Simulation summary

Within r2SCAN+rVV10, CaP<sub>4</sub>Sr<sub>7</sub> (R3m, no. 160) is found to have a calculated band gap E<sub>g</sub> of 0.00 eV. Within N12-SX, AlHg<sub>2</sub>I<sub>4</sub>In (P1, no. 1) (ε<sub>biax</sub> = +0.75% in the (001) plane) is found to have a calculated band gap E<sub>g</sub> of 2.10 eV. Within GW (G₀W₀@r2SCAN), HgMgS<sub>2</sub> (P-4m2, no. 115) is found to have a calculated band gap E<sub>g</sub> of 2.31 eV. MgO<sub>2</sub>Zn (I4<sub>1</sub>/amd, no. 141) (uniaxial strain ∥ [001]: -2.4%) was studied in HSE06, where its calculated band gap E<sub>g</sub> equals 3.94 eV. Experiment gives MgO2Zn (alloy, P63mc) a band gap of 4.5 eV (film). Br<sub>5</sub>ClPtTl<sub>2</sub> (I4mm, no. 107) was studied in HSE06, where its calculated band gap E<sub>g</sub> equals 2.10 eV. Within PBEsol, BeCdHgTe<sub>3</sub> (P3m1, no. 156) is found to have a calculated band gap E<sub>g</sub> of 0.46 eV. Within HSE06, CoO<sub>2</sub>Se<sub>2</sub>Sr<sub>2</sub>Zn (P3m1, no. 156) (uniaxial strain ∥ [11-20]: -0.5%) (remark: not the ground state) is found to have a calculated band gap E<sub>g</sub> of 2.64 eV. Within MVS, AgMnInSe3 (P1) is found to have a calculated band gap E<sub>g</sub> of 1.36 eV.